DFT results

According to HSEsol, Ba2HgFeS4 (P4/mmm) (-0.5% equibiaxial strain in (110)) has a calculated energy band gap of 0.00 eV.

According to LDA, PbSi2Ge3 (F222) (remark: doubtful: it includes the strain energy of another functional's geometry) has an energy per atom referenced to the C222 atomic arrangement of 4.320 meV per atom.

According to PBE, monoclinic HfO2 (P21/c) (+1% equibiaxial strain in (001)) has a distance from Hf to its farthest first-shell neighbor of 2.274 Å and a lattice strain perpendicular to the (001) planes of -0.867 %.

According to PW91, K2NbBiO6 (Fm-3m) has an average electron effective mass of 0.25 m₀.

According to MS2, Mn6GaSn (P-6m2) (ISPIN = 1) has an average DOS within approximately ±0.2 eV of the Fermi level of 1.869 states/eV per atom.

At the PBE level, Sn5Ge3Si2 (Cm) shows a lattice parameter along the a axis of 14.39 Å, a cell length b of 4.358 Å, a c of 10.64 Å, a theoretical density of 4.955 g/cc, a mean nearest-neighbour (NN) spacing of 2.595 Å and a β angle of the conventional unit cell of 119.4 °.

According to GW (G₀W₀@PBEsol), ZrTiO4 (Cmmm) has a calculated minimum vertical band gap of 3.799 eV. In experiments on ZrTiO4 (alloy, Pbcn), the band gap is 3.65 eV (diffuse reflectance at room temperature).

According to PBEsol, BaPbTi2O6 (Pmm2) (+2% uniaxial strain along [001]) has a distance from Pb to its farthest first-shell neighbor of 2.802 Å and an average transverse strain of -0.398 %.

At the r²SCAN level, Co3Fe (Pm-3m) shows an average DOS within approximately ±0.2 eV of the Fermi level of 0.588 states/eV per atom, an average Fermi velocity of 4.924 10⁵ m/s, a spin polarization P close to the Fermi level of -58.48 % and a largest local spin magnetic moment μ_spin of 2.880 Bohr magnetons.

According to revTPSS, Fe3Sn (P63/mmc) has a net spin moment of 1.72 μ_B/atom. In the lab, it shows a net moment of 1.7 μB/atom (at 2 K, by SQUID magnetometry, on a single crystal).

At the PBE level, PtAl (P4/mmm) shows a V/N of 14.8 Å3/atom.

According to AM05, CoNiGeSi (Pmm2) has an average DOS within approximately ±0.2 eV of the Fermi level of 0.522 states/eV per atom and an average Fermi velocity of 3.137 10⁵ m/s.